Calculated properties

| Formula | Space group | Case | experiment | Theory | Volume [Å³/atom] |
|---|---|---|---|---|---|
| C2H2N6O4 | P21/c | at 1.5 GPa | C2H2N6O4 (P21/c) at ambient pressure: volume 11.47 Å³/atom (293 K, diffraction) | HSE06+D3(BJ) | 10.3 |
| Ag2GeS3 | Cmc21, orthorhombic | (100) biaxial strain, ε = +1.6% | unstrained Ag2GeS3 (Cmc21): volume 22.06 Å³/atom (diffraction) | DFT (PBEsol) | 21.8 |
| 1T-HfSe2 | - | - | - | DFT (LDA) | 23.1 |
| SrAsH | R3m, rhombohedral | (0001) biaxial strain, ε = -0.75% | - | r2SCAN+rVV10 | 21.9 |